When NaHF2 (R-3m) is measured, the highest zone-centre phonon is 1500 cm⁻¹ (A2u, HF2 asymmetric stretch, broad band, vibrational and neutron spectroscopy). DFT (PBEsol) gives sodium hydrogen fluoride in R-3m (remark: without LO-TO splitting) a highest optical phonon frequency at Γ of 1710 cm⁻¹. DFT (PBE) predicts that hcp platinum (remark: without LO-TO splitting) has a highest optical phonon frequency at Γ of 172 cm⁻¹. DFT (PBE) gives Au2Li in P-3m1 (ε_biax = +3.6% in the (0001) plane) (remark: without LO-TO splitting) a highest optical phonon frequency at Γ of 385 cm⁻¹. MACE-MPA-0 (machine-learned potential) predicts that ordered Al0.2Ga0.8As in R3m (remark: without LO-TO splitting) has a highest optical phonon frequency at Γ of 333 cm⁻¹. r2SCAN meta-GGA predicts that potassium hexafluoropalladate(IV) in Fm-3m (remark: without LO-TO splitting) has a highest optical phonon frequency at Γ of 608 cm⁻¹. DFT-LDA predicts that Sn3Y in Pm-3m (remark: without LO-TO splitting) has a highest optical phonon frequency at Γ of 156 cm⁻¹. PET-OMAD-S (machine-learned potential) predicts that AgAlRuTa in F-43m (remark: without LO-TO splitting) has a highest optical phonon frequency at Γ of 260 cm⁻¹. r2SCAN meta-GGA predicts that Ge2SiC in Pmm2 (remark: without LO-TO splitting) has a highest optical phonon frequency at Γ of 752 cm⁻¹. EAM (force field) predicts that hcp Au in P63/mmc (-0.8% biaxial strain in the (11-20) plane) (remark: without LO-TO splitting) has a highest optical phonon frequency at Γ of 134 cm⁻¹. In the lab, unstrained BN (hexagonal, AA' stacking, P63/mmc) shows a highest zone-centre phonon of 1366 cm⁻¹ (Raman spectroscopy). GFN1-xTB (tight binding) gives boron nitride in Fmm2 (-3% [001] uniaxial strain) (remark: without LO-TO splitting) a highest optical phonon frequency at Γ of 1339 cm⁻¹. Experimentally, unstrained HfSiO4 (I41/amd) has a highest zone-centre phonon of 1022 cm⁻¹ (powder, Raman spectroscopy). DFT (PBEsol) gives hafnium orthosilicate in P-6m2 (ε_biax = -1.5% in the (0001) plane) (remark: without LO-TO splitting) a highest optical phonon frequency at Γ of 1183 cm⁻¹. WC gives L12 Ag3In (remark: without LO-TO splitting) a highest optical phonon frequency at Γ of 167 cm⁻¹.